We ran HSE06 on tetragonal cadmium germanium nitride(110) [No. 122] (6.9 Å thick layer) and found that its theoretical lowest direct band-gap energy E_dir is 2.303 eV.
When cubic HfCrFeAl(110) [No. 216] (4.3 Å thick layer) is calculated with LDA, the largest on-site spin moment is 2.674 μ_B.
We ran PBEsol on hexagonal Ca3AgGa3Sn2 [No. 189] and found that its density of states N(E) averaged over approximately EF ± 0.2 eV is 0.252 states/eV per atom, its Voigt–Reuss–Hill shear modulus is 34.45 GPa, its Hill-averaged Young's modulus is 85.13 GPa, its C11 is 91.27 GPa, its C12 is 36.32 GPa and its C13 is 30.23 GPa.
When tetragonal Pd2ZnIn2(100) [No. 127] (3.4 Å thick layer) is calculated with HSE06, the workfunction is 4.1 eV.
We ran r2SCAN on a neutral Al interstitial in BaMg7Al5 [Cm] (26-atom cell, from the pure elements) and found that its defect formation enthalpy ΔHf is 1.4 eV.
We ran BEEF-vdW on the point defect Pb_Pt in monoclinic Ru3PtPd2Si3 [No. 6] (substitution level 1/4) (remark: doubtful: it includes the strain energy of another functional's geometry) and found that its substitutional energy is 3.5 eV.
We ran r2SCAN on hexagonal VPt3(0001) [No. 194] (8.9 Å thick layer) and found that its net spin moment is 0.2 Bohr magnetons per atom.
We ran TPSS on VInO3 [R3c] and found that its net spin moment is 0.4 Bohr magnetons per atom.
When orthorhombic RhCu5 [No. 65] is calculated with r2SCAN+SOC, the theoretical electronic band gap is 0.0 eV.
When monoclinic Cu3Al2InSe6 [No. 5] is calculated with rVV10, the K0 is 31 GPa.
We ran MACE-MPA-0 (machine-learned potential) on the point defect Ti_Sc in cubic ScNi2 [No. 227] (substitution level 1/8) and found that its substitutional energy is 0.5 eV.
When monoclinic In4HgTe3(010) [No. 13] (8.7 Å thick layer) is calculated with PET-OMAD-S (machine-learned potential), the E_surf is 0.3 J m-2.
When orthorhombic BaLaNO [No. 29] is calculated with HSE06, the theoretical lowest direct band-gap energy E_dir is 2.110 eV.
When tetragonal Sr2Ca2Mg [No. 139] is calculated with PET-OMAD-S (machine-learned potential), the C44 is 15.65 GPa, the Poisson's ratio (Voigt–Reuss–Hill average) is 0.274, the aggregate compressional wave velocity VP is 3.496 km/s, the aggregate shear-wave velocity VS is 1.950 km/s and the elastic-constant Debye temperature TD is 187.9 K.
When the point defect Si_C in orthorhombic ditungsten carbide [No. 60] (substitution level 1/8) is calculated with LDA, the density of states N(E) averaged over approximately EF ± 0.4 eV is 0.510 states/eV per atom.
When triclinic CrAu8Ag2 [No. 2] is calculated with HSE06 (remark: not the ground state), the density of states N(E) averaged over approximately EF ± 0.4 eV is 0.253 states/eV per atom, the spin polarization around the Fermi energy is 6.19 % and the largest on-site spin moment is 4.138 μ_B.
When Na substituting for Sr (20-fold site) in Sr3Pd7In2 [R-3m] (1 in 12) is calculated with PBEsol, the density of states N(E) averaged over approximately EF ± 0.4 eV is 0.428 states/eV per atom.
We ran SCAN on the neutral point defect V_Sc (site 3 of 3) in orthorhombic Sc5AlN6 [No. 47] (48-atom host supercell, chemical potentials taken from the elemental phases) (remark: doubtful: it includes the strain energy of another functional's geometry) and found that its defect formation enthalpy ΔHf is 10.0 eV.
When trigonal SrAu2AgZn2 [No. 164] is calculated with MS-B86bl, the density of states N(E) averaged over approximately EF ± 0.2 eV is 0.384 states/eV per atom.
When orthorhombic Co2Cu3AgAl4 [No. 38] is calculated with EAM (force field), the mean atomic volume is 14 Å^3/atom.
We ran SOGGA on the neutral point defect V_P (next to 2 Al and 2 Ga) in monoclinic Ga4Al2N3P3 [No. 3] (24-atom host supercell) and found that its theoretical occupied-unoccupied gap is 0.000 eV.
Experiment gives LaCN2Cl (P21/m) a volume of 15.92 Å³/atom (diffraction). When monoclinic LaCN2Cl [No. 11] is calculated with PBEsol, the mean atomic volume is 16 Å^3/atom.
We ran WC on BaPbCr2O8 [I-4] (remark: doubtful: it includes the strain energy of another functional's geometry) and found that its ΔE_mix vs. I41/a BaCrO4 and I41/a PbCrO4 is 6.819 meV atom⁻¹.
When hexagonal Zr4InGeN2(11-20) [No. 187] (4.9 Å thick layer) is calculated with HISS, the workfunction is 3.3 eV.